DFT results

According to DFT-HSE06, LaAlWO6 (space group P312) has a calculated bandgap of 4.60 eV.

At the DFT-HSE06 level, LiYPtSi (space group F-43m) shows a calculated bandgap of 1.29 eV.

According to DFT-HSE06, InGaY2N4 (space group R3m) (+3.6% uniaxial strain along [11-20]) has a calculated bandgap of 1.60 eV.

According to DD-r²SCANH, SnGeO4 (space group Pmmm) (+4.5% strain along [100], no Poisson relaxation) has a calculated bandgap of 2.98 eV.

According to vdW-DF2, InAlP2 (space group P-4m2) has a calculated bandgap of 1.08 eV. Experimentally, In0.5Al0.5P (zincblende random alloy, F-43m) has a smallest direct gap of 2.6 eV (film, low-temperature optical absorption).

At the HSE06+D3(BJ) level, FeTaTeSe2 (space group Pm) (remark: not the ground state) shows a calculated bandgap of 0.00 eV.

According to TM, O1-nickel(IV) oxide (space group P-3m1) ([1-100]–[0001] shear strain: +3.6%) has a calculated bandgap of 1.18 eV.

At the DFT-HSE06 level, Cs2HgClBr3 (space group Immm) (ε_biax = +1% in the (100) plane, all other strains zero) shows a calculated bandgap of 2.21 eV.